Calculated properties

1. LuAl2N3 in Imm2: DFT-HSE06 calculated bandgap energy 3.29 eV
2. Ca2BiSb2 in Immm, +1.2% isotropic strain within the (100) plane: SCAN N(E) within ~0.2 eV of EF 0.413 states/eV per atom
3. La2YScO6 in R3: DFT-HSE06 longitudinal acoustic velocity (polycrystalline average) 6.019 km/s, transverse wave speed cT in a polycrystalline solid 3.040 km/s, Debye temperature (elastic) 410.4 K
4. LaRu2GeP in I4mm, -1% isotropic strain within the (001) plane: BLYP N(E) within ~0.2 eV of EF 0.467 states/eV per atom
5. Sr4Sb2O in I4mm, -1.2% isotropic strain within the (001) plane: DD-RSH-CAM calculated bandgap energy 1.80 eV
6. Lu2Sc2InN5 in R3m: DFT-PBEsol bulk modulus K 194 GPa
7. Li4TeSeS4 in C2/m: DFT-r2SCAN (remark: without LO-TO splitting) highest optical phonon frequency at Γ 349 1/cm
8. MgZn4Se5 in R-3m: DFT-r2SCAN D_calc 5.908 g/cm³, nearest-neighbor distance averaged over all atoms 2.667 angstrom, unit-cell parameter a 3.781 angstrom, lattice parameter c 46.35 angstrom, average nearest-neighbor distance at the 6-coordinate Se site 2.675 angstrom
9. tellurobismuthite (bismuth telluride), -3.6% strain applied along the [1-100] axis: rVV10 (remark: without LO-TO splitting) highest optical phonon frequency at Γ 136 1/cm; vs experiment: unstrained Bi2Te3 (rhombohedral, R-3m): highest zone-centre phonon 133 cm⁻¹ (300 K, Raman)
10. TlAlPAs in Cc: DFT-HSE06 calculated bandgap energy 1.14 eV
11. TiIrPdCu in F-43m: DFT-HSE06 N(E) within ~0.2 eV of EF 0.235 states/eV per atom, ⟨vF⟩ 4.705 10⁵ m/s
12. VNi in Pm-3m: DFT-r2SCAN (remark: doubtful) enthalpy of formation -0.05 eV atom⁻¹
13. BaSrZr2O6 in I-42m: rigid-ion Morse (force field) Debye temperature (elastic) 558.0 K
14. RuB2-type osmium diboride, under 6 GPa: AM05 N(E) within ~0.2 eV of EF 0.203 states/eV per atom
15. delafossite silver aluminate in R-3m, +1.6% isotropic strain within the (10-10) plane: DFT-PBEsol calculated bandgap energy 1.32 eV; vs experiment: unstrained AgAlO2 (R-3m): optical gap 3.6 eV (powder, diffuse reflectance)
16. Zr4BiAs3Se4 in Cm: OFR2 N(E) within ~0.4 eV of EF 0.219 states/eV per atom
17. Al4PSb3 in I-42m: DFT-PBEsol calculated minimum direct band gap 0.988 eV
18. Ta2NbN3 in Cm: DFT-HSE06 mean atomic volume 10.7 Å3/atom
19. Zr3NiO in Cmcm, +2% biaxial strain in the (001) plane, other dimensions held: MACE-MPA-0 (machine-learned potential) (remark: without LO-TO splitting) highest optical phonon frequency at Γ 323 1/cm
20. CuAlSe2 in P42/m, +2.25% biaxial strain in the (001) plane: DFT-r2SCAN mean atomic volume 27.5 Å3/atom; vs experiment: unstrained CuAlSe2 (I-42d): volume 21.54 Å³/atom (diffraction)
21. hexagonal lithium peroxide in P6_3/mmc: DFT-r2SCAN lowest zone-centre optic mode frequency (negative when imaginary) 135.5 1/cm, direction-averaged optical dielectric constant 2.878, directionally averaged long-wavelength refractive index 1.696, refractive index difference ne − no 0.303
22. Nb4N5 in I4/m, +1.5% strain applied along the [100] axis: v2-sregTM N(E) within ~0.2 eV of EF 0.228 states/eV per atom
23. HfNi2Si2 in I4/mmm, +1% strain applied along the [001] axis: DFT-r2SCAN avg. transverse strain εT -0.388 %
24. Mo3S3SeTe2 in Cm: rVV10 CBM effective mass 0.77 m_0
25. Mg4Au2In in R-3m: r2SCAN+SOC (remark: doubtful: it includes the strain energy of another functional's geometry) enthalpy of formation -0.43 eV atom⁻¹
26. Sc3N in P63/mcm: SevenNet-0 (machine-learned potential) enthalpy of formation -0.99 eV atom⁻¹
27. delafossite YCuO2 in R-3m: DFT-PBEsol direction-averaged optical dielectric constant 5.062, directionally averaged long-wavelength refractive index 2.250, refractive index difference ne − no -0.136
28. ScAlSi in Cmcm: PET-OMat-S (machine-learned potential) lowest zone-centre optic mode frequency (negative when imaginary) 157.5 1/cm
29. MoBiAs in Cmc2_1: PET-MAD-S 1.6 (machine-learned potential) lowest zone-centre optic mode frequency (negative when imaginary) 73.09 1/cm
30. BeCd2HgSe4 in Pmm2: GLLB-SC CBM effective mass 0.11 m_0
31. Pt4AgTiCu4 in Pmmm, under 5 GPa: DFT-PBEsol lowest zone-centre optic mode frequency (negative when imaginary) 46.64 1/cm
32. BiSb in R3m: optB86b-vdW max. Γ phonon freq. (computed cell) 125.3 1/cm